Calculations on monoclinic Hf$_3$MoN$_2$ [Cc] (at the lattice parameters of Hf$_3$ZrN$_2$) with r2SCAN+D3(BJ)-ATM yield a density of states N(E) averaged over approximately E$_F$ ± 0.4 eV of 0.467 states/eV per atom. With DFT (PBEsol), we obtain for tetragonal lead fluoride [P4$_1$2$_1$2] (remark: doubtful) a direction-averaged hole mass m$_h$ (harmonic mean) of 2.946 m_e. Calculations on tetragonal Al$_2$LuO$_6$Y [P4/mmm] with DFT (PBE) yield a direction-averaged hole mass m$_h$ (harmonic mean) of 0.739 m_e. With Stillinger-Weber (force field), we obtain for a sheet of molybdenum diselenide (uniaxially strained by +1% along a shortest lattice vector) a frequency of the lowest Γ-point optical mode (negative values denote imaginary frequencies) of 166.5 1/cm. Calculations on orthorhombic GeSc$_2$SeTe$_3$ [Imm2] ([010] axis strained uniaxially by +3%) with DFT-LDA yield a longest Ge–neighbour distance in the first coordination sphere of 3.027 Å and an avg. transverse strain ε$_T$ of -0.294 %. Calculations on HfTiZr2O8 [P-42m] with DFT (PBEsol) (remark: doubtful) yield a direction-averaged hole mass m$_h$ (harmonic mean) of 2.276 m_e. Calculations on rhombohedral copper chromium disulfide [R$\bar{3}$m] with DFT (PBEsol) yield a maximum local spin moment of 2.809 μB. In experiments on CuCrS2 (R3m), the ordered moment is 2.37 μB (for Cr, by neutron diffraction). With DFT (PBEsol), we obtain for zinc-blende aluminum phosphide a density ρ of 2.345 g/cm³, an avg. NN distance r$_{NN}$ of 2.371 Å, a unit cell dimension a of 5.476 Å and a shortest Al nearest-neighbor distance of 2.371 Å. In experiments on it, the density is 2.401 g/cm³ (zincblende) and a = 5.463 Å (synthesised from stoichiometric elements, X-ray diffraction). Calculations on a sheet of Re$_2$S$_3$Se with LDA+SOC (remark: doubtful: the cells may differ in a second way, such as a distortion that only some of them made, so their differences needn't come from the stated change) yield a workfunction of 4.7 eV. With SevenNet-l3i5 (machine-learned potential), we obtain for orthorhombic O$_6$PbSr$_2$Zr [Pmm2] a formation energy of -2.4 eV per atom. Calculations on tetragonal Co$_3$Nb$_2$Ta [P4/mmm] ((110)-layered antiferromagnetic order) with DFT (PBEsol) yield a density ρ of 10.75 g/cm³ and an avg. NN distance r$_{NN}$ of 2.618 Å. Calculations on monoclinic GeO$_7$Sc$_2$Si [Cm] (-1.6% biaxial strain parallel to (001)) with DFT (PBEsol) (remark: doubtful) yield a direction-averaged hole mass m$_h$ (harmonic mean) of 3.243 m_e. With DFT (PBEsol), we obtain for trigonal HgMg$_5$Se$_5$Te [P3m1] a calculated lowest direct bandgap of 0.543 eV. Calculations on trigonal Cu$_2$Pt [P$\bar{3}$m1] (+1.5% biaxial strain parallel to (0001)) with EAM (force field) (remark: without LO-TO splitting) yield a highest phonon wavenumber at q = 0 (without LO–TO splitting) of 245 1/cm. Calculations on Sr3VMoO7 [I4mm] with DFT (PBE) yield a density ρ of 5.456 g/cm³, an avg. NN distance r$_{NN}$ of 2.119 Å, a unit cell dimension a of 3.928 Å, a lattice constant c of 20.58 Å and an average of the 6 shortest interatomic distances from the V site of 1.968 Å. Calculations on trigonal tin dioxide [P3$_2$21] with DFT (PBE) yield a formation energy of -1.3 eV per atom. In experiments on SnO2 (tetragonal, P42/mnm), the formation enthalpy is -580.7 kJ/mol (298 K). Calculations on trigonal AlB$_2$GaN$_4$ [P3m1] with PET-MAD-S 1.6 (machine-learned potential) yield a C44 of 126.5 GPa. With SCAN, we obtain for monoclinic In$_6$Sn [C2/m] (remark: doubtful: the k-mesh, or the interpolation on it, may be too coarse) a density of states N(E) averaged over approximately E$_F$ ± 0.2 eV of 0.419 states/eV per atom. With DFT-LDA, we obtain for trigonal Bi$_2$SiZn [P3m1] a calculated E$_{gap}$ of 0.0 eV. Calculations on tetragonal Al$_2$NiRu [P4mm] ([001] axis strained uniaxially by +1.5%) with RPBE yield a mean atomic volume of 13 Å³/atom. Calculations on monoclinic nickel gallium sulfide [C2/m] ([010] axis strained uniaxially by +0.5%) with DFT-LDA yield a calculated E$_{gap}$ of 0.0 eV. When unstrained NiGa2S4 (P-3m1) is measured, the band gap is 1.6 eV (0 K, indirect absorption edge against temperature). Calculations on hexagonal tungsten disulfide [P6$_3$/mmc] ([11$\bar{2}$0] axis strained uniaxially by +2%) with r2SCAN+D3(BJ) yield a strain energy per atom of 5.147 meV per atom and a uniaxial normal stress (compression negative) of 4.495 GPa. Calculations on a sheet of Al$_4$SSe$_3$ with DFT (r2SCAN) (remark: doubtful) yield a direction-averaged hole mass m$_h$ (harmonic mean) of 2.710 m_e. Calculations on SnSrTi2O6 [Fm-3m] with DFT (PBE) yield an average electron effective mass of 0.58 m_e. Calculations on rhombohedral MgO$_2$Pt [R$\bar{3}$m] with SCAN yield a density of states N(E) averaged over approximately E$_F$ ± 0.2 eV of 0.803 states/eV per atom and an average electron speed at the Fermi level of 2.486 10⁵ m/s. Calculations on monoclinic Co$_2$La$_4$Sn$_5$ [C2/m] with DFT (PBE) yield a formation energy of -0.6 eV per atom. With PET-OMat-S (machine-learned potential), we obtain for orthorhombic Nb$_3$Zr [Cmmm] (-1.2% biaxial strain parallel to (001)) a strain energy per atom of 1.794 meV per atom and a mean in-plane stress (negative in compression) of -1.210 GPa. Calculations on rhombohedral H$_4$NbTi [R$\bar{3}$m] with PET-OMat-S (machine-learned potential) yield a frequency of the lowest Γ-point optical mode (negative values denote imaginary frequencies) of 162.3 1/cm. With PW91, we obtain for a sheet of GST124 (remark: doubtful) an electron affinity of 4.1 eV. With DFT (PBEsol), we obtain for Ga4PAs3 [Amm2] (-1.5% biaxial strain in the (001) plane) an average electron effective mass of 0.05 m_e. When GaP0.25As0.75 (alloy, F-43m) is measured, the electron mass is 0.15 m_e (5.7e+18 carriers per cm³, 300 K, n-type, reflectivity and Faraday rotation). Calculations on BaCaTi2O6 [#123] (uniaxial [001] strain of -1%) with DFT (PBEsol) (remark: doubtful) yield a direction-averaged hole mass m$_h$ (harmonic mean) of 1.136 m_e. With DFT (PBE), we obtain for monoclinic Al$_4$CN$_3$Ti$_8$ [P2/m] (+3% biaxial strain parallel to (001)) a unit cell dimension a of 5.379 Å, a b lattice parameter of 3.106 Å, a lattice constant c of 13.41 Å, a density ρ of 4.039 g/cm³, an avg. NN distance r$_{NN}$ of 2.298 Å and a minimum distance from N to its nearest neighbors of 2.111 Å.